First-principles data

According to r²SCAN+D3(BJ), Zr2IClBr4 [Cm, No. 8] has an atomic volume of 32.1 Å^3/atom.

At the PET-OMat-S (machine-learned potential) level, Nb2MnRu3 [P4/mmm, No. 123] (remark: not the ground state) shows an atomic volume of 15.5 Å^3/atom.

At the PET-OMAD-S (machine-learned potential) level, MoNbAs3 [C2/m, No. 12] shows an atomic volume of 17.8 Å^3/atom.

At the EAM (force field) level, Fe3Pt8 [C2/m] shows an atomic volume of 13.8 Å^3/atom.

At the DFT (PBEsol) level, LaCdPSe [R-3m, No. 166] (remark: doubtful: two programs disagree under PBEsol) shows an atomic volume of 26.2 Å^3/atom.

According to rVV10, C8H18N2Te4 [C2/m, No. 12] (-1.5% (100) biaxial strain) has an atomic volume of 13.6 Å^3/atom.

According to rVV10, C6H4ClNO [P21, No. 4] has an atomic volume of 11.4 Å^3/atom.

According to rSCAN, CaSn2Te3 [P-3m1, No. 164] has an atomic volume of 33.0 Å^3/atom.

According to rev-vdW-DF2, V4S5Se2Te [P3m1, No. 156] has an atomic volume of 18.7 Å^3/atom.

According to optPBE-vdW, Mg2Ta2Sc [I4/mmm, No. 139] has an atomic volume of 20.2 Å^3/atom.

At the PET-OMat-S (machine-learned potential) level, Mg2SnSiN4 [I-42m, No. 121] shows an atomic volume of 12.4 Å^3/atom.

At the DFT (PBEsol) level, Hf4Mn [Ibam, No. 72] (+0.5% (001) biaxial strain) shows an atomic volume of 19.6 Å^3/atom.

At the r2SCAN meta-GGA level, BeZnGe2As4 [I-42m, No. 121] shows an atomic volume of 21.1 Å^3/atom.

According to optB88-vdW, CsRbAgBi [Amm2, No. 38] has an atomic volume of 41.1 Å^3/atom.

According to r2SCAN meta-GGA, Pb4SnSe3Te2 [R3m, No. 160] has an atomic volume of 31.1 Å^3/atom.

At the DFT (PBEsol) level, MnGa2Al6 [P-62c, No. 190] shows an atomic volume of 15.3 Å^3/atom.

According to rVV10, C8H6N2O2S4 [P-1, No. 2] has an atomic volume of 12.2 Å^3/atom. In experiments on it, the volume is 12.81 Å³/atom (298 K, diffraction).

At the r2SCAN meta-GGA level, CsMg2Cu2As3 [Pmmm] shows an atomic volume of 23.4 Å^3/atom.

According to MACE-MPA-0+D3(BJ) (machine-learned potential), 51R-silicon carbide [R3m, No. 160] (ε_[0001] = +2.4%, uniaxial) has an atomic volume of 10.6 Å^3/atom. Measurements on unstrained SiC (51-layer polytype, R3m) find a volume of 10.34 Å³/atom (diffraction).

According to MACE-MPA-0 (machine-learned potential), Y2Ir6Al [C2/m] has an atomic volume of 17.8 Å^3/atom.

According to rVV10, C10H12As2O8S2 [P-1] has an atomic volume of 10.6 Å^3/atom.

According to HSE06 hybrid DFT, Ag9Li [Pmmm, No. 47] has an atomic volume of 17.5 Å^3/atom.

At the DFT (PBEsol) level, CuAl2O4 [Fd-3m] (at 3 GPa) shows an atomic volume of 9.3 Å^3/atom. Experiment gives CuAl2O4 (Fd-3m) at ambient pressure a volume of 9.33 Å³/atom (diffraction).

According to SevenNet-0 (machine-learned potential), Au2Cr2O7 [C2/m, No. 12] (remark: doubtful: it relaxed to a cell whose proportions differ from the given one's by over 8%) has an atomic volume of 16.0 Å^3/atom.

At the BEEF-vdW level, Zr2TaC2 [C2/c] shows an atomic volume of 14.8 Å^3/atom.

At the rev-vdW-DF2 level, germanium diarsenide [Pbam, No. 55] shows an atomic volume of 23.9 Å^3/atom.

According to DFT (PBEsol), Rb2Cu6SnGe [R3m] has an atomic volume of 21.2 Å^3/atom.

According to r2SCAN meta-GGA, Mg5AgIn [P4/mmm, No. 123] has an atomic volume of 21.9 Å^3/atom.

At the r2SCAN meta-GGA level, Sc2In2Al3N7 [Cm, No. 8] (ε_[010] = -2.4%, uniaxial) shows an atomic volume of 10.5 Å^3/atom.

At the r2SCAN meta-GGA level, BeMnO2 [I-42d, No. 122] (remark: not the ground state) shows an atomic volume of 9.6 Å^3/atom.

According to r²SCAN0, bismuth oxyselenide [I4/mmm, No. 139] has an atomic volume of 18.2 Å^3/atom. When it is measured, the volume is 18.49 Å³/atom (diffraction).

At the r²SCAN+D3(BJ) level, TiSOCl6 [P-1, No. 2] (under 3 GPa) shows an atomic volume of 21.0 Å^3/atom.